DFT results

With PBEsol, we obtain for MgTe (F-43m) (-1% uniaxial strain along [001]) a static dielectric constant of 7.9. In the lab, unstrained MgTe (β, wurtzite, P63mc) shows a static permittivity of 6.1. With r²SCAN+D3(BJ), we obtain for ordered Cs<sub>0.25</sub>K<sub>0.75</sub>H (I4/mmm) a static dielectric constant of 10.2. With r2SCAN, we obtain for InOF (P2<sub>1</sub>/c) a static dielectric constant of 14.9. Calculations on Ba<sub>2</sub>NI (R-3m) with PBEsol (remark: doubtful) yield a static dielectric constant of 46.7. With PBEsol, we obtain for the sodium aluminum oxide NaAlO<sub>2</sub> (I-42d) (on the lattice of NaGaO2) a static dielectric constant of 9.0. With PBEsol, we obtain for BaZrO3 (I4/mcm) a static dielectric constant of 55.7. Experiment gives BaZrO3 (cubic perovskite, Pm-3m) a static permittivity of 43. With PBEsol, we obtain for CaPb4S5 (Immm) (remark: doubtful) a static dielectric constant of 66.2. Calculations on LiSrSb (P4/nmm) with PBEsol (remark: doubtful) yield a static dielectric constant of 20.2. Calculations on the lead titanium oxide Pb<sub>2</sub>Ti<sub>3</sub>O<sub>8</sub> (C2/m) (+1.5% biaxial strain in the (010) plane) with PBEsol yield a static dielectric constant of 69.0. With PBEsol, we obtain for SrCa<sub>5</sub>P<sub>3</sub>At<sub>3</sub> (Cm) (at 4.5 GPa) a static dielectric constant of 11.6. With PBEsol, we obtain for the yttrium gallium aluminum nitride YGa<sub>6</sub>AlN<sub>8</sub> (P-42m) a static dielectric constant of 11.2. Calculations on Cs2Ac2SeS3 (Pm) with PBEsol yield a static dielectric constant of 12.4. Calculations on NaMgBO<sub>3</sub> (P-1) with PBEsol yield a static dielectric constant of 6.8. With PBEsol, we obtain for the rubidium niobium oxide RbNbO<sub>3</sub> (R3m) (on the lattice of KNbO3) a static dielectric constant of 44.1. When unstrained RbNbO3 (Amm2) is measured, the static permittivity is 76 (powder, 200 K, dielectric measurement). Calculations on the rubidium barium thorium selenide Rb<sub>2</sub>BaThSe<sub>4</sub> (P2/m) with PBEsol yield a static dielectric constant of 12.2. Calculations on HfSi2GeO8 (Cmmm) with PBEsol yield a static dielectric constant of 19.3.